First-principles data

[DFT-HSE06] Gd₂Te₂O₇ (#227): calculated least direct gap = 2.29 eV, calculated band gap with spin-orbit coupling = 2.03 eV
[DFT-HSE06] zinc-blende CdS (F-43m): calculated least direct gap = 2.11 eV; vs experimental value: band gap 2.37 eV (zincblende)
[DFT-r2SCAN] ZrSn₂O₆ (#162): calculated least direct gap = 3.95 eV
[rev-vdW-DF2] TiS₃ (#11): calculated least direct gap = 0.29 eV; vs experimental value: optical gap 1.07 eV (at an unstated temperature, from the photocurrent's spectrum, on interconnected ribbons)
[r2SCAN+rVV10] SnS (#166): calculated least direct gap = 0.58 eV; vs experimental value: SnS (orthorhombic layered, Pnma): smallest direct gap 1.33 eV (single crystal, 300 K, spectroscopic ellipsometry)
[DFT-HSE06] TmCuZnS3 (R3m) (remark: 4f levels left out): calculated least direct gap = 3.17 eV, calculated band gap with spin-orbit coupling = 2.28 eV
[DFT-HSE06] CaEuCdSb2 (Cmc21): calculated least direct gap = 0.80 eV
[DFT-HSE06] Mg19BeSe19S (R3m): calculated least direct gap = 1.47 eV
[DFT-HSE06] InGaAl₂Sb₄ (#82): calculated least direct gap = 1.35 eV
[DFT-HSE06] Cs2Si2O3Se2 (P-43m): calculated least direct gap = 4.32 eV, calculated band gap with spin-orbit coupling = 4.23 eV, density = 3.09 g/cm³, energy above competing phases = 57 meV/atom
[r2SCANh] Y2Sc2Te3Se2S2 (P-1): calculated least direct gap = 0.89 eV, density = 4.82 g/cm³, energy above competing phases = 72 meV/atom
[DFT-HSE06] PbSnO4 (P21212): calculated least direct gap = 1.55 eV, density = 8.55 g/cm³